DFT results

We ran DD-r2SCANH on neutral I on the Hf site in Cs2HfBrI5 (space group I4mm) (simulation box of 36 atoms) (remark: doubtful) and found that its calculated widest gap in the density of states around EF is 1.967 eV. We ran r²SCAN on a P substitutional on Ge in pyrite-type GeN2 (1/8 substitution) and found that its calculated widest gap in the density of states around EF is 1.736 eV and its calculated energy separation between the highest filled and lowest empty states is 0.000 eV. When Cr substituting for Hf in cubic Hf3N4 (space group I-43d) (1 in 12) is calculated with r2SCAN+rVV10, the calculated widest gap in the density of states around EF is 0.470 eV and the calculated energy separation between the highest filled and lowest empty states is 0.098 eV. Experiment gives undoped Hf3N4 (cubic (c-Hf3N4), I-43d) a band gap of 1.8 eV. When a neutral vacancy on the Sc sublattice (site 2 of 2) in Sc4In3N7 (space group Immm) (simulation box of 28 atoms) is calculated with DFT-LDA (remark: doubtful: the moment doesn't fit the electron count, so bands are partly filled on this k-mesh), the calculated widest gap in the density of states around EF is 1.545 eV and the calculated energy separation between the highest filled and lowest empty states is 0.000 eV. When a Nb substitutional on Ga in Ga2Te5 (space group I4/m) (dopant: Nb, 6.25%) is calculated with HSE, the calculated widest gap in the density of states around EF is 1.143 eV, the calculated energy separation between the highest filled and lowest empty states is 1.143 eV, the cell spin magnetic moment is 2 Bohr magnetons and the maximum local spin moment is 1.453 Bohr magnetons. Experiment gives Ga2Te5 (I4/m) a smallest direct gap of 1.36 eV (film, optical absorption corrected for scattering). We ran EV93 on a Zr substitutional on vanadium in FeVO4 (space group I-4m2) (1/4 substitution) and found that its calculated widest gap in the density of states around EF is 1.137 eV and its calculated energy separation between the highest filled and lowest empty states is 0.000 eV. Experimentally, undoped FeVO4 (P-1) has an optical gap of 2.1 eV. We ran r²SCAN on As on a lattice site (site 7 of 7) in Si (space group P2221) (1/36 substitution) and found that its calculated widest gap in the density of states around EF is 1.064 eV and its calculated energy separation between the highest filled and lowest empty states is 0.000 eV. In experiments on undoped Si (adamantine, Fd-3m), the band gap is 1.12 eV (300 K). We ran optB88-vdW on a W substitutional on Bi in eulytine (Bi4Si3O12) (1/8 substitution) and found that its calculated widest gap in the density of states around EF is 2.300 eV and its calculated energy separation between the highest filled and lowest empty states is 1.343 eV. In experiments on undoped Bi4Si3O12 (I-43d), the optical gap is 4.35 eV (single crystal, transmission cut-off wavelength). We ran HSE on ordered Ga0.75Al0.25P0.75Sb0.25 (space group Pmm2) and found that its calculated widest gap in the density of states around EF is 1.434 eV and its calculated energy separation between the highest filled and lowest empty states is 1.434 eV. When CsYMnBr6 (space group P312) is calculated with r2SCAN0, the calculated widest gap in the density of states around EF is 5.969 eV, the calculated energy separation between the highest filled and lowest empty states is 5.969 eV and the maximum local spin moment is 4.610 Bohr magnetons. When a Sb substitutional on P (next to 1 B) in Al2BP2As (space group P3m1) (1/18 substitution) is calculated with HSE, the calculated widest gap in the density of states around EF is 1.806 eV and the calculated energy separation between the highest filled and lowest empty states is 1.806 eV. We ran HSE on a neutral O vacancy (site 2 of 8) in Mg3In2SnO8 (space group Cm) (28-atom cell) and found that its calculated widest gap in the density of states around EF is 1.699 eV and its calculated energy separation between the highest filled and lowest empty states is 1.134 eV. When a neutral vacancy on the Se sublattice in Rb2Ag2ZrSe2Te2 (space group C2) (simulation box of 36 atoms) is calculated with HSE, the calculated widest gap in the density of states around EF is 2.179 eV and the calculated energy separation between the highest filled and lowest empty states is 2.179 eV. We ran HSE on CaSiO3-walstromite and found that its calculated widest gap in the density of states around EF is 6.578 eV and its calculated energy separation between the highest filled and lowest empty states is 6.578 eV. We ran HSE on hexagonal InGaO3 and found that its calculated widest gap in the density of states around EF is 3.312 eV and its calculated energy separation between the highest filled and lowest empty states is 3.312 eV. Experiment gives InGaO3 (β-Ga2O3 type, C2/m) a band gap of 3.3 eV (approximate). When a Co substitutional on Pt in Zr2Pt2AlBi (space group Fdd2) (1/8 substitution) is calculated with HSE (remark: doubtful: the k-mesh, or the interpolation on it, may be too coarse), the calculated widest gap in the density of states around EF is 1.126 eV.